We ran vdW-DF-C09 on Al2AsIn4P5 (P3m1) (+1.6% biaxial strain in the (0001) plane, other dimensions held) and found that its calculated bandgap is 0.8 eV.
When scrutinyite-type stannic oxide (-4.5% biaxial strain in the (100) plane) is calculated with DSH, the calculated bandgap is 4.3 eV. Measurements on SnO2 (Pbcn) find a band gap of 3.74 eV (film, optical transmission).
We ran LDA (VWN) on CeCoSi (P4/nmm) and found that its calculated bandgap is 0.0 eV. Experiment gives it a band gap of 0 eV (a metal, no gap).
We ran GW (G0W0 from HSE06) on germanium diselenide (GeSe2) (P4_12_12) and found that its calculated bandgap is 2.5 eV. Experiment gives GeSe2 (amorphous) an optical gap of 2.24 eV (298 K, approximate).